DFT results

Formula & Symmetry & System & lab value & Theory & Remark & Result \\
\hline
NbAg$_{3}$SeTe$_{3}$ & #160 & - & - & DFT-PBEsol & - & Debye temperature (elastic) 152.6 K \\
Al$_{5}$P$_{2}$AsN$_{2}$ & #119 & 3 GPa & - & DFT (LDA) & - & min. optical phonon freq. at Γ (imag. as negative) 69.89 1/cm; average electronic part of the relative permittivity 8.059; orientationally averaged refractive index in the long-wavelength limit 2.839 \\
Mg2Si & Fm-3m & - & a = 6.338 Å (300 K), density 2 g/cm³ (300 K, X-ray) & DFT (r2SCAN) & - & unit-cell parameter a 6.328 Å; calculated density 2.011 g/cm3; nearest-neighbor distance averaged over all atoms 2.740 Å; mean bond length at the Mg site for 4-fold coordination 2.740 Å \\
Ca2AuBi & Fm-3m & -1.5% biaxial strain in the (001) plane & - & PET-OMat-S (machine-learned potential) & - & E$_{strained}$ − E$_{unstrained}$ 3.644 meV atom⁻¹; mean in-plane stress σ$_{∥}$ (positive = tensile) -1.407 GPa \\
PtSn$_{2}$Hf$_{2}$S$_{10}$ & #164 & - & - & rVV10 & - & calculated smallest direct gap 1.327 eV \\
Ga$_{2}$BAlN$_{3}$As & #6 & - & - & DFT (r2SCAN) & - & min. optical phonon freq. at Γ (imag. as negative) 123.5 1/cm \\
Au & #225 & uniaxial strain ε = +0.75% along [111] & unstrained Au (Fm-3m): volume 16.96 Å³/atom (diffraction) & MS0 & - & atomic volume 16.8 Å3/atom \\
Al$_{4}$Co$_{2}$Mn & #166 & - & - & DFT (r2SCAN) & not the ground state; without LO-TO splitting & top zone-centre optical mode 390 1/cm \\